DFT results

When alpha-Mg2SiO4 is calculated with rVV10, the isotropic shear modulus is 76.0 GPa, the E (polycrystalline average) is 189 GPa, the isotropic transverse contraction ratio is 0.243, the elastic tensor component C11 is 190 GPa, the elastic tensor component C12 is 69.4 GPa and the elastic tensor component C13 is 64.6 GPa. Experiment gives it a shear modulus of 81.6 GPa (300 K), a Young's modulus of 201.39 GPa (forsterite) and a Poisson's ratio of 0.242 (forsterite).
We ran G₀W₀@PBE on wurtzite-derived ZnSiN2 (on the r2SCAN structure) and found that its computed min. direct gap is 5.29 eV.
We ran r²SCAN on rhombohedral Na3Li(SO4)2·6H2O [R3c] and found that its computed min. direct gap is 5.92 eV.
We ran optB86b-vdW on tetragonal TbVO4 [I4_1/amd] and found that its elastic tensor component C33 is 312 GPa, its elastic tensor component C44 is 45.6 GPa and its elastic tensor component C66 is 15.6 GPa. As measured, TbVO4 (I41/amd) has a C66 of 13.1 GPa.
We ran revPBE+D3 on Cu4O3 [I41/amd] and found that its spin magnetic moment of Cu is 0.43 μ_B. Measurements on it find an ordered moment of 0.46 μB (for Cu, on Cu²⁺, the only magnetic site, by neutron diffraction, on a natural single crystal).
We ran HSEsol on orthorhombic K2Hg3Sn2S8 [Aea2] and found that its computed band gap is 2.26 eV. When K2Hg3Sn2S8 (Aea2) is measured, the band gap is 2.39 eV (α, orthorhombic).
We ran HSE06 on monoclinic Bi7O5F11 [C2] (on the r2SCAN structure) (remark: it relaxed far from the starting structure) and found that its computed band gap is 5.31 eV. Experiment gives Bi7O5F11 (C2) a band gap of 4.05 eV (UV-vis diffuse reflectance).
We ran HSE06+D3 on cubic Ba4Ag3Ge20 [Pm-3n] and found that its V/N is 22.8 Å³ per atom. Experimentally, Ba4Ag3Ge20 (Pm-3n) has a volume of 23.59 Å³/atom (diffraction).
When monoclinic TaCl3 [C2/m] is calculated with HSE06+D3, the V/N is 22.4 Å³ per atom. When TaCl3 (Fd-3m) is measured, the volume is 41.17 Å³/atom (diffraction).
When mullite-type Bi2Fe4O9 is calculated with r²SCAN+rVV10, corrected for spin-orbit coupling, the computed band gap is 1.56 eV. As measured, it has an optical gap of 2.13 eV (mullite-type, powder, direct transition, calcined above 873 K, diffuse reflectance).
When orthorhombic Cs4Ge(P2Se6)2 [Pca2_1] is calculated with r²SCANh, the ΔEf is -0.71 eV atom⁻¹.
We ran HSE06+D3 on triclinic AgBiP2S6 [P-1] and found that its ΔEf is -0.34 eV atom⁻¹.
We ran BEEF-vdW on orthorhombic PbVO3Cl [Pnma] and found that its a is 10.732 Å, its lattice constant b is 5.358 Å and its c-axis lattice parameter is 7.612 Å. As measured, it has a = 10.03, b = 5.273, c = 7.173 Å (295 K, powder X-ray diffraction, on the paper's own axes).
When helvite (Be3Mn4Si3O12S) is calculated with r²SCAN+D4, the ΔEf is -2.65 eV atom⁻¹.
When orthorhombic GdScO3 [Pnma] is calculated with GGA-PBEsol (remark: in its own antiferromagnetic order), the net magnetic moment μ is 0.00 μB/atom.
We ran r²SCAN+D4 on trigonal EuMg2Sb2 [P-3m1] and found that its spin magnetic moment of Eu is 6.92 μ_B.